{"formula": "In5Cu2Li3O10", "sg": "R-3m", "xc": "r²SCAN with independent particles and HSE06's gap, where absorption reaches 1 per μm", "remark": "by direct transitions alone, 2.71 eV above the indirect gap", "photon energy at which the absorption coefficient reaches 1 μm⁻¹ [eV]": 4.54}
{"formula": "SrGe2O", "sg": "P63mc", "xc": "HSE06", "calculated smallest valence-to-conduction band separation at the same k-point [eV]": 1.29}
{"formula": "TiAl3-type TlPd3", "sg": "I4/mmm", "xc": "r2SCAN", "Allen-Dynes logarithmic average frequency ωln calculated with the r2SCAN functional [meV]": 11.5, "λ⟨ω²⟩ [meV²]": 24}
{"formula": "Ga2Mg2CaN4", "sg": "Cm", "xc": "r2SCAN", "calculated density [g/cm^3]": 4.20, "energy above the lowest-energy combination of other phases [meV/atom]": 14, "cohesive energy [eV atom⁻¹]": 4.20}
{"formula": "SbAsO3", "sg": "Pbca", "experiment": "SbAsO3 (P21/c): volume 16.33 Å³/atom (diffraction)", "xc": "r²SCAN+rVV10", "V/N [Å3/atom]": 16.2}
{"formula": "BaSb2O4", "sg": "P2_1/m", "xc": "r2SCAN", "calculated density [g/cm^3]": 4.94, "energy above the lowest-energy combination of other phases [meV/atom]": -5, "cohesive energy [eV atom⁻¹]": 4.63}
{"formula": "TiGaO3I", "sg": "R-3", "xc": "r²SCAN with independent particles and G0W0's gap, at 315 nm", "double refraction at 315 nm (if that is longer than the direct-gap wavelength)": 0.309, "refractive index at 315 nm (for photon energies below the direct gap)": 2.09}
{"formula": "Be3Rh6CaB", "sg": "P-6m2", "xc": "PBE", "V/N [Å3/atom]": 12.8}
{"formula": "Ga2Mg2O5", "sg": "P2_1", "xc": "G0W0 with the Bethe-Salpeter equation (from r²SCAN)", "remark": "estimated for the indirect exciton, with the direct one at 5.36 eV", "calculated G0W0+BSE optical gap [eV]": 5.23}
{"formula": "SrRhHgH", "sg": "P-6m2", "xc": "PBEsol", "electron-phonon resistivity at 300 K along the direction of highest conductivity [μΩ-cm]": 9.00, "ratio of the largest to the smallest principal resistivity": 1.13, "phonon-limited electrical resistivity at 77 K from the Ziman formula [μΩ-cm]": 1.73, "temperature coefficient of the phonon-limited resistivity at 300 K [% per K]": 0.41, "Drude relaxation time at 300 K [fs]": 23.8, "plasma frequency (PBEsol) [eV]": 4.59}
{"formula": "GaPbI5", "sg": "P4/n", "xc": "r2SCAN", "formation enthalpy [eV atom⁻¹]": -0.63}
{"formula": "NaHgBi", "sg": "F-43m", "xc": "PBEsol", "square-wire resistivity ρ (w = 8 nm, T = 300 K) [μΩ-cm]": 77.5}